Calculated properties

With PET-OMat-S+D3(BJ) (machine-learned potential), we obtain for ZnHgSTe (Pmm2, orthorhombic) (under +4.5% shear between [100] and [001]) (remark: without LO-TO splitting) a highest-frequency Γ mode without LO–TO splitting of 245 1/cm.
Experiment gives ScN (Fm-3m) a highest zone-centre phonon of 340.7 cm⁻¹ (film, spectroscopic ellipsometry). With PET-MAD-S 1.6 (machine-learned potential), we obtain for cubic scandium mononitride (-1.5% biaxial strain parallel to (001)) (remark: without LO-TO splitting) a highest-frequency Γ mode without LO–TO splitting of 409 1/cm.
Calculations on a 2D sheet of aluminium trichloride (biaxial strain ε_∥ = -1%) with DFT-PBEsol (remark: without LO-TO splitting) yield a highest-frequency Γ mode without LO–TO splitting of 496 1/cm.
Calculations on CaMgAsBr (Pmm2, orthorhombic) with DFT-PBEsol (remark: without LO-TO splitting) yield a highest-frequency Γ mode without LO–TO splitting of 338 1/cm.
Calculations on InGaN$_2$ (P$\bar{4}$m2, tetragonal) (+1% biaxial strain parallel to (001)) with DFT-PBEsol (remark: without LO-TO splitting) yield a highest-frequency Γ mode without LO–TO splitting of 601 1/cm.
Calculations on MgZn$_2$S$_3$ (P3m1, trigonal) (+1% biaxial strain parallel to (0001)) with PET-OMAD-S+D3(BJ) (machine-learned potential) (remark: without LO-TO splitting) yield a highest-frequency Γ mode without LO–TO splitting of 387 1/cm.
Calculations on zinc-blende SnGe (+3% biaxial strain parallel to (001)) with SCAN (remark: without LO-TO splitting) yield a highest-frequency Γ mode without LO–TO splitting of 221 1/cm.
With PET-OMat-S (machine-learned potential), we obtain for Nb$_4$V$_2$C$_3$N$_3$ (P3m1, trigonal) (remark: without LO-TO splitting) a highest-frequency Γ mode without LO–TO splitting of 654 1/cm.
When RuO2 (rutile, P42/mnm) at ambient pressure is measured, the highest zone-centre phonon is 716 cm⁻¹ (single crystal, B2g, highest of Raman-active modes only, Raman scattering). With PET-OMat-S (machine-learned potential), we obtain for ruthenium(IV) oxide (RuO$_2$) (P4$_2$/mnm, tetragonal) (at 3 gigapascals) (remark: without LO-TO splitting) a highest-frequency Γ mode without LO–TO splitting of 687 1/cm.
Calculations on Na3AgO (Pm-3m) with MACE-MPA-0 (machine-learned potential) (remark: without LO-TO splitting) yield a highest-frequency Γ mode without LO–TO splitting of 284 1/cm.
When MgSiO3 (R-3) is measured, the highest zone-centre phonon is 802 cm⁻¹ (powder, 293 K, Raman spectroscopy). With PW91, we obtain for magnesium metasilicate ilmenite (remark: without LO-TO splitting) a highest-frequency Γ mode without LO–TO splitting of 766 1/cm.
With DFT-PBEsol, we obtain for GeC (Pnnm) (remark: without LO-TO splitting) a highest-frequency Γ mode without LO–TO splitting of 994 1/cm.
Calculations on Hf2V2WMo (C2/m) with DFT-PBE (remark: without LO-TO splitting) yield a highest-frequency Γ mode without LO–TO splitting of 325 1/cm.
With PET-OMat-S (machine-learned potential), we obtain for MnIn$_2$O$_4$ (Fd$\bar{3}$m, cubic) (+0.75% biaxial strain parallel to (001)) (remark: without LO-TO splitting) a highest-frequency Γ mode without LO–TO splitting of 548 1/cm.
Calculations on KBi4O6I (P6/mmm) with DFT (LDA) (remark: without LO-TO splitting) yield a highest-frequency Γ mode without LO–TO splitting of 658 1/cm.
With PET-OMAD-S (machine-learned potential), we obtain for Al$_2$PAs (P$\bar{4}$m2, tetragonal) (remark: without LO-TO splitting) a highest-frequency Γ mode without LO–TO splitting of 409 1/cm.